Simulation summary

Q: What does DFT-HSE06 give for orthorhombic Sc₃Sb₂Se in Immm, No. 71?
A: The theoretical VBM–CBM gap is 0.00 eV.

Task: estimate the CAM-B3LYP+SOC result for tetragonal CuYS₂ in P4̄2₁m, No. 113.
Answer: theoretical VBM–CBM gap 5.14 eV

Q: What does M11 give for tetragonal LiNaRb₂Se₂ in P4̄m2, No. 115 (on the lattice of Cs2NaLiSe2)?
A: The theoretical VBM–CBM gap is 7.02 eV.

Q: What does HISS+SOC give for monoclinic SnHf₂Te₃H₆ in Cm, No. 8?
A: The theoretical VBM–CBM gap is 0.00 eV.

Q: What does DFT (LDA) give for tetragonal ZnCr₂ in I4/mmm, No. 139 (remark: not the ground state; doubtful)?
A: The theoretical VBM–CBM gap is 0.00 eV.

Q: What does WC give for Ag3Au2Sn in C2?
A: The theoretical VBM–CBM gap is 0.00 eV.

Q: What does DFT-HSE06 give for hexagonal BN in P6̄m2, No. 187 (at 4.5 GPa)?
A: The theoretical VBM–CBM gap is 5.60 eV.
In experiments on BN (P-6m2) at ambient pressure, the optical gap is 6.04 eV (deep-UV cryogenic micro-photoluminescence of the exciton).

Q: What does DFT-HSE06 give for monoclinic GaIn₂Ag₃S₆ in C2/m, No. 12?
A: The theoretical VBM–CBM gap is 1.93 eV.

Task: estimate the WC result for InBNAs in R3m (+1.5% shear strain between [1-100] and [0001]).
Answer: theoretical VBM–CBM gap 0.00 eV

Q: What does DFT-HSE06 give for tetragonal MgAs₂ in I4₁22, No. 98 (at 1 GPa)?
A: The theoretical VBM–CBM gap is 1.53 eV.

Task: estimate the DFT-HSE06 result for trigonal AlLiCs₂F₆ in P3̄m1, No. 164 (on the lattice of Cs2LiRhF6).
Answer: theoretical VBM–CBM gap 9.12 eV

Q: What does DFT-HSE06 give for La4O in Pm-3m (-2.4% biaxial strain in the (110) plane, other dimensions held)?
A: The theoretical VBM–CBM gap is 0.00 eV.

Task: estimate the HSE06+D3(BJ) result for Ge2S3Te in Pm.
Answer: theoretical VBM–CBM gap 0.00 eV

Task: estimate the DFT-HSE06 result for rhombohedral Al₄Pt₂Ru in R3̄m, No. 166 (+2% uniaxial strain along [0001]).
Answer: theoretical VBM–CBM gap 0.00 eV

Task: estimate the DFT (LDA) result for monoclinic SiO₂ in P2₁, No. 4.
Answer: theoretical VBM–CBM gap 6.22 eV
Measurements on SiO2 (phase not stated) find a band gap of 9.0 eV (indirect).

Q: What does OFR2 give for monoclinic MoHfSe₄ in C2/m, No. 12?
A: The theoretical VBM–CBM gap is 0.00 eV.